Calculated properties

- rhombohedral ordered Mg₀.₅Cd₀.₅I₂ [R3̄m, No. 166]: rVV10 calculated widest DOS gap near the Fermi level EF 2.133 eV, calculated ε(lowest unoccupied) − ε(highest occupied) 2.133 eV
- triclinic SiO₂ [P1, No. 1]: HSE06 calculated widest DOS gap near the Fermi level EF 7.575 eV, calculated ε(lowest unoccupied) − ε(highest occupied) 7.575 eV [experiment: SiO2 (amorphous, fused silica): band gap = 8.7 eV]
- wolframite-type NiMoO4 [P2/c]: GW (G0W0 from r2SCAN) (remark: not the ground state) calculated widest DOS gap near the Fermi level EF 2.262 eV, calculated ε(lowest unoccupied) − ε(highest occupied) 2.262 eV [experiment: band gap = 1.7 eV (polycrystal, 295 K, optical reflectance edge)]
- orthorhombic aluminum oxide Al₂O₃ [Pbcn, No. 60]: DSH calculated widest DOS gap near the Fermi level EF 9.273 eV, calculated ε(lowest unoccupied) − ε(highest occupied) 9.273 eV [experiment: Al2O3 (α, R-3c): band gap = 8.8 eV (300 K)]
- orthorhombic strontium tin oxide SrSnO₃ [Imma, No. 74]: HISS calculated widest DOS gap near the Fermi level EF 4.828 eV, calculated ε(lowest unoccupied) − ε(highest occupied) 4.828 eV [experiment: SrSnO3 (Pnma): band gap = 3.9 eV (powder, 295 K, UV-Vis-NIR reflectance)]
- monoclinic RbCaH₆N₃ [C2/c, No. 15], neutral hydrogen vacancy defect (site 2 of 3), calculated in a cell of 44 atoms: HISS (remark: doubtful) calculated widest DOS gap near the Fermi level EF 3.631 eV
- rhombohedral zinc manganese tin oxide ZnMn₂SnO₆ [R3, No. 146]: SCAN0 (remark: doubtful) calculated widest DOS gap near the Fermi level EF 2.200 eV
- chalcopyrite CuAlTe₂, hafnium replacing aluminum, with 10% hafnium: HSE06 calculated widest DOS gap near the Fermi level EF 1.151 eV, calculated ε(lowest unoccupied) − ε(highest occupied) 1.151 eV, total magnetic moment per cell 1 μB, maximum site-projected spin moment 0.571 μB [experiment: undoped CuAlTe2 (I-42d): band gap = 2.18 eV (single crystal, 80 K, absorption edge from transmission and reflection)]
- B-Nb₂O₅, lutetium replacing niobium, 1 in every 8 substituted: HSE06 calculated widest DOS gap near the Fermi level EF 1.623 eV, calculated ε(lowest unoccupied) − ε(highest occupied) 0.460 eV, total magnetic moment per cell 2 μB, maximum site-projected spin moment 0.757 μB [experiment: undoped Nb2O5 (phase not stated): band gap = 3.4 eV (approximate)]
- PrTlMo2O8 [P4/nnc], W substituting for Mo, 1 in 4: LDA+U+SOC (remark: doubtful) calculated widest DOS gap near the Fermi level EF 3.441 eV, calculated ε(lowest unoccupied) − ε(highest occupied) 3.441 eV
- hexagonal Al₃NP₂ [P6₃mc, No. 186], neutral aluminum vacancy defect (next to 4 P), calculated in a cell of 48 atoms: HSE06 (remark: doubtful: the moment doesn't fit the electron count, so bands are partly filled on this k-mesh) calculated widest DOS gap near the Fermi level EF 0.435 eV, calculated ε(lowest unoccupied) − ε(highest occupied) 0.000 eV, total magnetic moment per cell 0.501 μB, maximum site-projected spin moment 0.047 μB
- ordered PtS₀.₅Se₁.₅, neutral sulfur-on-platinum antisite defect (next to 1 S and 5 Se) in a sheet, calculated in a cell of 24 atoms: HSE06 calculated widest DOS gap near the Fermi level EF 1.543 eV, calculated ε(lowest unoccupied) − ε(highest occupied) 1.543 eV
- trigonal ordered In₀.₂₅Ga₀.₇₅Te₀.₇₅Se₀.₂₅ [P3m1, No. 156], sulfur replacing selenium, 1 in every 4 substituted: CAM-B3LYP calculated widest DOS gap near the Fermi level EF 3.487 eV, calculated ε(lowest unoccupied) − ε(highest occupied) 3.487 eV
- Ba3Ca3As2P4 [P-62m], Lu substituting for Ba, 11.1% Lu: r2SCAN calculated widest DOS gap near the Fermi level EF 0.237 eV, calculated ε(lowest unoccupied) − ε(highest occupied) 0.000 eV
- hexagonal AlB₂N₃ [P6₃mc, No. 186]: r2SCAN+rVV10 calculated widest DOS gap near the Fermi level EF 4.456 eV, calculated ε(lowest unoccupied) − ε(highest occupied) 4.456 eV
- Bi2S3O12 [C2/c], Sb substituting for Bi, 1 in 4: r2SCAN+D3(BJ)-ATM (remark: doubtful: the cell isn't fully relaxed) calculated widest DOS gap near the Fermi level EF 4.854 eV, calculated ε(lowest unoccupied) − ε(highest occupied) 4.854 eV
- delafossite YCuO₂ [R3̄m, No. 166], rhodium replacing copper, with 14.3% rhodium: DD-RSH-CAM calculated widest DOS gap near the Fermi level EF 3.822 eV, calculated ε(lowest unoccupied) − ε(highest occupied) 3.822 eV, total magnetic moment per cell 2 μB [experiment: undoped YCuO2 (phase not stated): optical gap = 3.5 eV]
- monoclinic TlCuPSe₃ [P2₁/c, No. 14]: DD-PBE0 calculated widest DOS gap near the Fermi level EF 2.305 eV, calculated ε(lowest unoccupied) − ε(highest occupied) 2.305 eV
- monoclinic Ge₇S₂Se₂Te₃ [Cm, No. 8], antimony replacing germanium (site 6 of 7), 1 in every 28 substituted: r2SCAN calculated widest DOS gap near the Fermi level EF 0.306 eV, calculated ε(lowest unoccupied) − ε(highest occupied) 0.000 eV
- h-BaTiO₃: DD-PBE0 calculated widest DOS gap near the Fermi level EF 3.428 eV, calculated ε(lowest unoccupied) − ε(highest occupied) 3.428 eV [experiment: BaTiO3 (P4mm): band gap = 3.3 eV (n-type)]
- monoclinic Ba₂GeO₂Te₂ [P2₁/m, No. 11], neutral tellurium vacancy defect (site 1 of 2), calculated in a cell of 28 atoms: r2SCAN+rVV10 calculated widest DOS gap near the Fermi level EF 1.540 eV, calculated ε(lowest unoccupied) − ε(highest occupied) 1.540 eV
- tetragonal LiLa₂CuO₂S₂ [P4̄m2, No. 115], neutral lanthanum vacancy defect, calculated in a cell of 32 atoms: HSE06 calculated widest DOS gap near the Fermi level EF 2.887 eV, calculated ε(lowest unoccupied) − ε(highest occupied) 0.000 eV, total magnetic moment per cell 3 μB, maximum site-projected spin moment 0.271 μB
- SrCaCu2F8 [I-4], Cr substituting for Cu (site 2 of 2), 1 in 8: HSE06 (remark: doubtful) calculated widest DOS gap near the Fermi level EF 1.398 eV
- rhombohedral ordered GeS₀.₅Se₀.₂₅Te₀.₂₅ [R3m, No. 160], neutral selenium-on-tellurium antisite defect, calculated in a cell of 32 atoms: SCAN+rVV10 calculated widest DOS gap near the Fermi level EF 0.413 eV, calculated ε(lowest unoccupied) − ε(highest occupied) 0.413 eV
- K2CoSnO4 [I-4]: TPSSh calculated widest DOS gap near the Fermi level EF 1.559 eV, calculated ε(lowest unoccupied) − ε(highest occupied) 1.559 eV, maximum site-projected spin moment 2.594 μB
- In4P3As [P-4m2]: r2SCAN calculated widest DOS gap near the Fermi level EF 0.765 eV, calculated ε(lowest unoccupied) − ε(highest occupied) 0.765 eV
- rhombohedral magnesium chromium vanadium sulfide MgCr₃VS₈ [R3m, No. 160], lead replacing chromium, 1 in every 6 substituted: HSE06 calculated widest DOS gap near the Fermi level EF 0.262 eV, calculated ε(lowest unoccupied) − ε(highest occupied) 0.262 eV, total magnetic moment per cell 16 μB, maximum site-projected spin moment 3.058 μB
- cubic Mg₆SiO₈ [Fm3̄m, No. 225]: r2SCAN+D4 calculated widest DOS gap near the Fermi level EF 5.937 eV, calculated ε(lowest unoccupied) − ε(highest occupied) 5.937 eV
- rhombohedral Ag₃TaSSe₃ [R3m, No. 160], lead replacing silver, 1 in every 12 substituted: DD-RSH-CAM calculated widest DOS gap near the Fermi level EF 1.636 eV, calculated ε(lowest unoccupied) − ε(highest occupied) 1.451 eV, total magnetic moment per cell 1 μB, maximum site-projected spin moment 0.267 μB
- hexagonal lanthanum chromium aluminum sulfide La₃CrAlS₇ [P6₃, No. 173], neutral interstitial oxygen atom, calculated in a cell of 24 atoms: LC-ωPBE (remark: doubtful) calculated widest DOS gap near the Fermi level EF 6.809 eV
- monoclinic OsSbTe [P2₁/c, No. 14], iridium replacing osmium, 1 in every 16 substituted: PBEsol calculated widest DOS gap near the Fermi level EF 0.601 eV, calculated ε(lowest unoccupied) − ε(highest occupied) 0.000 eV
- orthorhombic ordered Sn₀.₀₆₂₅Ge₀.₉₃₇₅ [Amm2, No. 38]: HSE06 calculated widest DOS gap near the Fermi level EF 0.503 eV, calculated ε(lowest unoccupied) − ε(highest occupied) 0.503 eV